Simulation summary

DD-RSH-CAM predicts that calcite-type MgCO3 has a theoretical bandgap of 10.2 eV.
HSE06 predicts that monoclinic CsFeHfTe4 (space group Cm) has a theoretical bandgap of 0.9 eV.
r²SCAN predicts that Ni4Ga3Al (space group R3) has a theoretical bandgap of 0.0 eV.
GW (G0W0@r2SCAN) predicts that tetragonal TiSnF8 (space group P4/mmm) (start: r²SCAN) has a theoretical bandgap of 6.8 eV.
GW (G0W0@r2SCAN) predicts that TlPO2F2 (space group P-1) (start: r²SCAN) has a theoretical bandgap of 7.2 eV.
r2SCAN+U predicts that tetragonal Ac2NiO4 (space group I4/mmm) has a theoretical bandgap of 2.2 eV.
HSE06 gives orthorhombic PdPt2I6 (space group Pnnm) a theoretical bandgap of 1.6 eV.
HSE06 predicts that tetragonal LiLuO2 (space group I4_1/amd) has a theoretical bandgap of 5.9 eV.
r2SCAN+U gives Li3Ni2MoO6 (space group C2/m) a theoretical bandgap of 1.6 eV.
r²SCAN gives tetragonal ZrNbGa (space group P4/nmm) a theoretical bandgap of 0.0 eV.
HSE06 predicts that monoclinic PtIBr (space group Cm) has a theoretical bandgap of 1.6 eV.
HSEsol predicts that K2PtCl6-type Tl2ZrCl6 has a theoretical bandgap of 4.6 eV.
r2SCAN+rVV10 predicts that cubic LiTl2InF6 (space group Fm-3m) has a theoretical bandgap of 4.4 eV.
HSE06 gives YVO4 (space group I41/amd) a theoretical bandgap of 4.5 eV. In the lab, it shows a band gap of 3.8 eV (zircon, single crystal, optical absorption and reflectance).
HSE06 gives β-MnO2 a theoretical bandgap of 2.2 eV. When it is measured, the band gap is 0.26 eV (β).
PBE predicts that monoclinic KSmP2S6 (space group P2_1) (remark: 4f levels left out) has a theoretical bandgap of 2.6 eV.
HSE06 gives monoclinic MgAl2H8 (space group P2) a theoretical bandgap of 4.7 eV.
PBE predicts that cubic SrPtSi (space group P2_13) has a theoretical bandgap of 0.0 eV.
HSEsol predicts that rhombohedral Ba2AsCl (space group R-3m) has a theoretical bandgap of 1.7 eV.
PBE predicts that YBiBr6 (space group Fdd2) has a theoretical bandgap of 3.6 eV.
HSE06 predicts that RbGeCl3 (space group R3c) has a theoretical bandgap of 2.7 eV. In experiments on RbGeCl3 (P21/m), the optical gap is 3.9 eV (powder, UV-visible absorption edge).
PBE gives hexagonal TbB3O6 (space group P6_3) (remark: 4f levels left out) a theoretical bandgap of 5.6 eV.
HSE06 predicts that monoclinic K2NaBP2 (space group C2/m) has a theoretical bandgap of 2.5 eV.
HSE06 predicts that monoclinic Cu4NbS4Cl (space group C2) has a theoretical bandgap of 2.7 eV.